Calculated properties

- AlGeO₃ in P3̄1m, #162: r2SCAN single-crystal elastic constant C33 216.5 GPa, single-crystal elastic constant C44 46.30 GPa, Poisson's ratio ν_H in the Hill approximation 0.277, longitudinal sound velocity v_l (polycrystalline) 7.704 km/s, transverse wave speed c_T in a polycrystalline solid 4.279 km/s, Debye temperature from elastic constants 625.8 K
- CuAg₅Sc₆ in Immm, #71, neutral Ag-site vacancy (V_Ag) (next to 6 Ag and 8 Sc), 24 atoms per supercell, pure elements as reference: HSE06 (remark: doubtful: it includes the strain energy of another functional's geometry) formation energy E_f 1.44 eV
- Ta2NbW2Mo4 in C2/m: r2SCAN DOS within ~0.4 eV of E_F 0.448 states/eV per atom
- MnPd3Al4 in P4/mmm, (110) surface, 8.4 Å film: HSE12 (remark: doubtful: it includes the strain energy of another functional's geometry) surface energy σ 1.16 J/m2
- AlIn₃SbAs₃ in Amm2, #38: MS-PBEl E_mix (ref. In₃AlSb₄ and In₃AlAs₄, both Amm2) 10.73 meV per atom
- Al₂Y₆C in Fm3̄m, #225: PBEsol V/N 24.5 Å^3/atom
- Tl2ReCl2Br4 in C2/m, (001) surface, 5.9 Å film: HLE16 (remark: not the ground state) IP 7.93 eV
- Cd2ZnSe3 in P3m1: HSE06 calculated largest eigenvalue gap in the neighborhood of the Fermi level 1.591 eV, calculated E_LUMO − E_HOMO 1.591 eV [measured: Cd2ZnSe3 (alloy, P63mc): band gap 1.99 eV (295 K, photoluminescence)]
- Ag₄CaP₂ in P4₂/mnm, #136: r2SCAN V/N 18.7 Å^3/atom
- SnRuCa in P4/nmm, #129, (100) surface, 9.0 Å thick film: BLYP DOS within ~0.2 eV of E_F 0.628 states/eV per atom
- Sc5SiSe4, (100) film, about 9 Å thick ({310} on the underlying cubic axes): LDA DOS within ~0.2 eV of E_F 0.522 states/eV per atom
- NiPd₂Te₄ in C2/m, #12: PET-OMat-S (machine-learned potential) incompressibility 76 GPa
- InSc₂YN₄ in P2/m, #10: r²SCAN+rVV10 ΔH_f -1.63 eV per atom
- GaCoFeCr in F4̄3m, #216, (110) surface, 8.0 Å thick film: MACE-MPA-0 (machine-learned potential) surface energy σ 1.89 J/m2
- K4RuN6O12 in R-3, neutral K vacancy (site 2 of 2), 46-atom cell: HSE06 calculated largest eigenvalue gap in the neighborhood of the Fermi level 2.615 eV, calculated E_LUMO − E_HOMO 1.390 eV, M_tot per cell 1 Bohr magnetons, max. atomic spin moment m_s 0.850 Bohr magnetons
- NiAs-type aluminium arsenide, S on the As site (S_As), doped with 16.7% sulfur: HSE06 DOS within ~0.4 eV of E_F 0.137 states/eV per atom
- GaSr₃O in Pm3̄m, #221: r²SCAN+D4 DOS within ~0.4 eV of E_F 0.665 states/eV per atom
- Sc₂PSe in R3̄m, #166: HSE06 DOS within ~0.4 eV of E_F 0.308 states/eV per atom
- RhIr₂ in P4/mmm, #123, (101) surface, 10.5 Å thick film: r2SCAN vacuum work function 4.84 eV
- Zr₂Al₄C₅ in C2/m, #12, Se on the C site (Se_C) (next to 6 Zr), 1 out of 15: HISS DOS within ~0.4 eV of E_F 0.089 states/eV per atom
- Sn₂Pb₃S₄Se in I4mm, #107, (110) surface, 11.7 Å thick film: BEEF-vdW (remark: doubtful: it includes the strain energy of another functional's geometry) surface energy σ 0.18 J/m2
- FeNbScSi₂ in C2/m, #12: MACE-MPA-0 (machine-learned potential) ΔH_f -0.69 eV per atom
- La2IrRhB2N2 in P-4m2, (001) surface, 7.5 Å film: r²SCAN+SOC vacuum work function 1.87 eV
- Rh6CuAl5 in Cmmm: PET-MAD-S 1.6 (machine-learned potential) polycrystalline shear modulus in the Voigt-Reuss-Hill approximation 106.9 GPa, Young's modulus (Voigt–Reuss–Hill average) 268.9 GPa, Poisson's ratio ν_H in the Hill approximation 0.258, longitudinal sound velocity v_l (polycrystalline) 6.178 km/s, transverse wave speed c_T in a polycrystalline solid 3.529 km/s, Debye temperature from elastic constants 494.6 K